Compound, Symmetry, Case, Method, Remark, Result, experimental value
CrIr3, No. 221, -, GGA-PBEsol, -, density of states within about 0.2 eV of the Fermi level 0.715 states/eV per atom; mean Fermi velocity 5.622 10⁵ m/s; spin polarisation near the Fermi level 40.91 %; shear modulus (Hill average) 237.6 GPa; Young's modulus (Hill average) 581.0 GPa; elastic constant C11 586.6 GPa, -
AgNaTa2O6, No. 38, -, HSE06@PBE, -, calculated band gap 3.99 eV, -
BaCu3O4, No. 65, uniaxially strained by +2.25% along [001], DFT-LDA, -, density of states within about 0.2 eV of the Fermi level 0.399 states/eV per atom, -
LiNbFeSn, No. 216, "biaxial ε∥ = -0.5%, (001) plane", HSE, -, density 8.184 g/cm³; mean distance to the nearest neighbour 2.625 Å; shortest distance from Nb to its first shell of neighbours 2.625 Å; longest distance from Nb to its first shell of neighbours 2.625 Å; strain normal to the (001) plane 0.385 %, -
RhAl3, P63/mmc, -, HSE, -, formation energy -0.81 eV per atom, -
PdAl, P213, -, r²SCAN, -, volume 14.4 Å³ per atom, -
Ag5Sn, No. 38, -, GGA-PBEsol, -, density of states within about 0.2 eV of the Fermi level 0.269 states/eV per atom, -
SrLaAgSe3, No. 12, "biaxial ε∥ = +0.75%, (010) plane", HSE, -, "calculated smallest direct gap 1.760 eV; energy relative to the unstrained cell 0.954 meV/atom; mean in-plane stress, positive in tension 0.624 GPa", -
EuAgTeF, No. 129, uniaxially strained by -1.5% along [110], HSE, -, calculated band gap 1.91 eV, -
YSc2GaC, No. 123, -, HSE, -, volume 19.5 Å³ per atom, -
FeCo5Ge3, P63/mcm, -, r²SCAN, -, magnetic moment 0.78 μB per atom, -
CaTiN2O8, No. 12, -, MACE-MPA-0 (machine-learned potential), without LO-TO splitting, highest zone-center phonon 1056 cm⁻¹, -
BaCaY4O8, No. 216, -, GGA-PBEsol, -, volume 16.4 Å³ per atom, -
Nb2NiPt, No. 10, "biaxial ε∥ = +0.75%, (001) plane", GGA-PBEsol, -, volume 15.1 Å³ per atom, -
Ti2Sn, No. 194, -, MACE-MPA-0 (machine-learned potential), -, formation energy -0.34 eV per atom, -
SrRh2S6, P-31m, -, GGA-PBEsol, -, volume 19.3 Å³ per atom, -
wolframite-type GaTaO4, -, -, HSE, -, lattice constant a 4.599 Å; lattice constant b 5.580 Å; lattice constant c 4.968 Å; density 8.198 g/cm³; mean distance to the nearest neighbour 1.929 Å, "a = 4.592, b = 5.569, c = 4.965 Å (powder, Rietveld refinement, on the paper's own axes)"
Ta5Nb3N8, No. 38, -, WC, -, volume 10.5 Å³ per atom, -
Pb2SnS3, No. 71, starting from the Immm structure, DFT-LDA, -, volume 24.2 Å³ per atom, -
CsLaS2, No. 166, "biaxially strained by +1.6% in the (11-20) plane, cell otherwise fixed", HSE06@PBE, -, calculated smallest direct gap 3.640 eV, -
LiAu2, No. 227, with the lattice vectors of LiPt2, SevenNet-0 (machine-learned potential), without LO-TO splitting, highest zone-center phonon 325 cm⁻¹, -
Cu2HgPbSeTe3, No. 8, -, HSE, -, density of states within about 0.2 eV of the Fermi level 0.090 states/eV per atom, -
MnFePt2Ni4, No. 25, "biaxial ε∥ = +0.8%, (001) plane", GGA-PBEsol, -, volume 12.2 Å³ per atom, -
Pb5C3Ge2, No. 156, -, GGA-PBEsol, -, formation energy 1.14 eV per atom, -
Mn3FeCo2Ni6, No. 25, -, MEAM (force field), -, volume 11.4 Å³ per atom, -
AuSnBi, No. 166, -, DFT-LDA, -, calculated band gap 0.00 eV, -
Mg6SnO8, Fm-3m, -0.75% biaxial strain in the (001) plane, r²SCAN, doubtful, hole mass (harmonic mean over directions) 1.540 m_e, -
MoNbCSi, No. 160, at 3 GPa, r²SCAN, doubtful, lattice constant c 19.24 Å, -
V3GaO8, No. 8, ↑↓↑↓ spin stacking of (010) planes, HSE, -, largest spin moment on one atom 0.995 μB, -
Ti5Co6Ni, No. 71, +1.5% shear deformation between [010] and [100], GGA-PBEsol, -, density of states within about 0.4 eV of the Fermi level 0.808 states/eV per atom; energy relative to the unstrained cell 0.612 meV/atom; shear stress 1.077 GPa, -
C12H4I4Se2S4, No. 2, -, rVV10, -, lowest optical phonon at the zone centre (negative if imaginary) 39.38 cm⁻¹, -
Pt2SSeTe2, No. 160, -, HISS, -, calculated band gap 0.00 eV, -